crystal; space group; case; functional; mean atomic volume [Å³ per atom]; measured
C15 YIr2; Fd-3m; -; r2SCAN meta-GGA; 17.9; volume = 17.58 Å³/atom (diffraction)
Mn3TeO6; R-3, #148; -; r²SCAN+U; 12.2; volume = 12.11 Å³/atom (293 K, diffraction)
antifluorite Na2O; -; -; r2SCAN meta-GGA; 13.8; volume = 14.25 Å³/atom (diffraction)
Fe5CoGa2; Pbam, #55; -; DFT (PBEsol); 11.6; -
As8S3; R32, #155; -; r2SCAN meta-GGA; 31.9; -
wurtzite LiCl; -; -; r2SCAN meta-GGA; 20.4; LiCl (Fm-3m): volume = 17.00 Å³/atom (diffraction)
Cu3Co3Te2O12; I213, #199; -; r²SCAN+U; 11.0; -
CuInTeS; I212121; -; HSE06 hybrid DFT; 25.8; -
6H hexagonal perovskite Ba3Cr2MoO9; -; -; r2SCAN meta-GGA; 13.1; -
LaGdO2; R-3m, #166; -; r2SCAN meta-GGA; 15.9; -
alpha-SrMnO3; P63/mmc, #194; -; PBE0; 11.6; volume = 11.64 Å³/atom (diffraction)
Sc4Ru7Ge6; Im-3m; -; DFT-LDA; 15.0; -
rhombohedral LaFeO3; -; -; r²SCAN+U; 12.2; LaFeO3 (Pnma): volume = 12.14 Å³/atom (275 K, diffraction)
CsCl-type CaPd; Pm-3m, #221; -; r2SCAN meta-GGA; 21.5; -
Sr4CoSbO8; Cmmm, #65; spin polarization neglected; r2SCAN meta-GGA; 13.5; -
ordered LiTe0.5S1.5; P21/c, #14; -; r2SCAN meta-GGA; 20.6; -
SbTe; P-3m1; -; r²SCAN+rVV10; 32.4; -
BaPd3P2; C2/m, #12; -; r²SCANh; 19.4; -
Cu2MoO5; C2/m, #12; -; r²SCAN+U; 13.4; -
zinc blende ZnTe; -; -; r²SCAN+rVV10; 28.1; volume = 28.22 Å³/atom (diffraction)
Te4O9; R-3; -; r2SCAN meta-GGA; 14.5; volume = 13.97 Å³/atom (diffraction)
Sc2Se2S; C2/m, #12; -; r2SCAN meta-GGA; 23.2; -
LaPtSb; F-43m, #216; -; r2SCAN meta-GGA; 26.7; -
Zr5Ru19P12; P-62m; no spin; r2SCAN meta-GGA; 14.2; -